Computed values

Y2ScAlO6 in P-6m2 was studied in DFT-r2SCAN, where its calculated VBM–CBM gap equals 3.71 eV.
PbSrTi2O6 in P4/mmm was studied in DFT-HSE06, where its calculated VBM–CBM gap equals 3.17 eV. As measured, Pb0.5Sr0.5TiO3 (alloy) has an optical gap of 3.55 eV (film).
SnO2 in P42/nmc was studied in GW (G0W0@LDA), where its calculated VBM–CBM gap equals 2.15 eV. Experiment gives SnO2 (P42/mnm) a band gap of 3.7 eV (n-type).
SnSi5 in P3m1 (+2.4% shear, axes [0001] and [11-20]) was studied in DFT-PBEsol, where its calculated VBM–CBM gap equals 0.00 eV.
Within DFT-PBEsol, ordered CdS0.6Se0.4 in R3m (uniaxially strained by -0.75% along [0001]) is found to have a calculated VBM–CBM gap of 0.60 eV.
Within HSE06@PBE, perovskite potassium trifluoromagnesate (uniaxially strained by +1.5% along [110]) is found to have a calculated VBM–CBM gap of 9.46 eV.
ZrTi3N4 in C2/m (-1.5% uniaxial strain along [001]) was studied in DFT-PBE, where its calculated VBM–CBM gap equals 0.00 eV.
GeBi2Sb2Te7 in P3m1 ((0001) biaxial strain, ε = +2%) was studied in rev-vdW-DF2, where its calculated VBM–CBM gap equals 0.17 eV.
Sc3TiN4 in Pm-3m (on the lattice of YSc3N4) was studied in RPBE, where its calculated VBM–CBM gap equals 0.00 eV.
Within DFT-PBEsol, InGaBSb3 in Imm2 is found to have a calculated VBM–CBM gap of 0.00 eV.
Within DFT-PBE, V6PtSi in Pm-3 ((001) biaxial strain, ε = -2.25%) is found to have a calculated VBM–CBM gap of 0.00 eV.
alpha-elemental tin (under 1 GPa) was studied in DFT-r2SCAN, where its calculated VBM–CBM gap equals 0.00 eV. When Sn (Fd-3m) at ambient pressure is measured, the band gap is 0 eV (at an unstated temperature).
Within DFT-HSE06, Cd3Se2Te in I4/mmm is found to have a calculated VBM–CBM gap of 0.00 eV.
Within DFT-PBE, Ca3CdCu2O6 in P2/m is found to have a calculated VBM–CBM gap of 0.00 eV.
cerussite (PbCO3) in Pnma (+1% biaxial strain in the (001) plane) was studied in r2SCAN+rVV10, where its calculated VBM–CBM gap equals 3.63 eV. When unstrained PbCO3 (Pnma) is measured, the band gap is 4.4 eV.
Within DFT (LDA), rhombohedral Bi2Se3 in R-3m (at 3 GPa) is found to have a calculated VBM–CBM gap of 0.00 eV. In the lab, Bi2Se3 (tetradymite, R-3m) at ambient pressure shows a band gap of 0.27 eV (298 K).